Li substituting for Cu in θ-CuGa2 [P4/mmm] (1 in 8) was studied in vdW-DF-C09, where its average DOS within approximately ±0.4 eV of the Fermi level equals 0.246 states/eV per atom.

W2Mo2Te5SSe2 [Cm] was studied in r²SCAN+rVV10, where its lattice parameter a equals 28.27 angstrom, its b-axis length equals 3.432 angstrom and its c-axis lattice parameter equals 5.936 angstrom.

Within PW91, the (10-10) facet of trigonal LiGaS₂ (lithium gallium disulfide) [P-3m1, No. 164] (9.2 Å thin film) (remark: doubtful: it includes the strain energy of another functional's geometry) is found to have a surface energy per unit area of 0.4 J m-2.

tetragonal AcOCl (actinium oxychloride) [P4/nmm, No. 129] was studied in LDA, where its average volume per atom equals 20 Å3/atom. Measurements on it find a volume of 21.31 Å³/atom (diffraction).